Simulation summary

formula	space group	experiment	functional	result
SrGa2Sn3	Pnma	-	DFT (r2SCAN)	formation energy from the elements -0.4 eV atom⁻¹
TcAg2Zn	P-31m	-	DFT (r2SCAN)	calculated bandgap 0.0 eV
ZrAsSe	Immm	-	r2SCAN+D4	mass per unit volume 6.63 g/cm³; formation energy ΔE_cp relative to the most competing phases -19 meV atom⁻¹; N(E_F) 0.13 per eV per atom
Mg5Mo2O8	P-3	-	r2SCAN+U	maximum local magnetic moment 1.69 μB; magnetization 0.00 T; energetic preference for ferromagnetism over the lowest-lying alternative ordering -358 meV per magnetic atom
MgZn3S4	C2	-	DFT (PBEsol)	formation energy from the elements -0.8 eV atom⁻¹
ScZn2Ge3	P3m1	-	DFT (r2SCAN)	formation energy from the elements -0.3 eV atom⁻¹
Li2SiO3	Cmc21	formation enthalpy = -1648 kJ/mol (powder, 298.15 K, hydrofluoric acid solution calorimetry)	DFT (r2SCAN)	formation energy from the elements -2.7 eV atom⁻¹
Sb(BF4)F4	Cmcm	-	r2SCAN+rVV10	shear modulus G 9 GPa; Young modulus 22 GPa